First-principles data

| compound | space group | system | method | theoretical energy gap [eV] | expt. |
|---|---|---|---|---|---|
| AsP | P2/m, #10 | ultrathin sheet, 3 layers | rMGGAC | 0.00 | bulk AsP (alloy, Cmce): band gap = 0.23 eV (FTIR absorption) |
| BeZn2Te3 | Imm2, #44 | - | DFT (r2SCAN) | 2.39 | - |
| WMo2CrN4 | P-6m2, #187 | - | hybrid DFT (HSE06) | 0.00 | - |
| bcc elemental sodium | - | (111) surface plane, 9.6 Å film | WC | 0.00 | bulk Na (bcc, Im-3m): band gap = 0 eV (a metal, no gap) |
| BaAgF6 | C2/m, #12 | (010) surface plane, 3.8 Å film | hybrid DFT (HSE06) | 0.00 | - |
| Nb2VW9 | Immm | - | DFT (PBEsol) | 0.00 | - |
| TiFe3Al2 | P4/mmm, #123 | - | HISS | 0.00 | - |
| Cs2SiH6 | P-3m1, #164 | (11-20) surface plane, 11.5 Å film | HISS+SOC | 3.16 | - |
| Rb4SSe | P4/mmm, #123 | (101) surface plane, 9.0 Å film | HISS | 2.77 | - |
| YCuOSe | P4/nmm, #129 | - | hybrid DFT (HSE06) | 2.39 | optical gap = 2.58 eV (polycrystal, bulk sample) |
| TaMn | Pm-3m, #221 | (110) surface plane, 12.8 Å film | HISS | 0.00 | - |
| TaTi2Mo5 | P42/mmc, #131 | - | DFT (PBEsol) | 0.00 | - |
| HfCoSi | I4/mmm, #139 | (100) surface plane, 5.5 Å film | hybrid DFT (HSE06) | 0.00 | - |
| CaHg | - | (110) slab, about 10 Å thick, with Mg for the outermost Hg | PBEsol+D3 | 0.00 | - |
| Pd3Au2Al | Cmmm, #65 | (010) surface plane, 12.4 Å film | hybrid DFT (HSE06) | 0.00 | - |
| Au13Cu2 | P-1 | (110) surface, 7.9 Å film | hybrid DFT (HSE06) | 0.00 | - |